{"formula": "V4TlO10", "sg": "C2/m", "xc": "PBE+U", "formation enthalpy [eV atom⁻¹]": -2.2}
{"formula": "Fe1 K1 O8 S2", "sg": "#12", "xc": "PBE+U", "formation enthalpy [eV atom⁻¹]": -2.0, "lab value": "formation enthalpy -2042 kJ/mol, or -1.764 eV/atom (powder, 298 K, high-temperature oxide melt drop solution calorimetry)"}
{"formula": "Se2 Ta1 Te2 W1", "sg": "#156", "xc": "MACE-MPA-0 (machine-learned potential)", "remark": "doubtful: it includes the strain energy of another functional's geometry", "formation enthalpy [eV atom⁻¹]": -0.4}
{"formula": "Cu1 O8 Zn7", "sg": "#38", "xc": "r2SCAN", "formation enthalpy [eV atom⁻¹]": -1.5}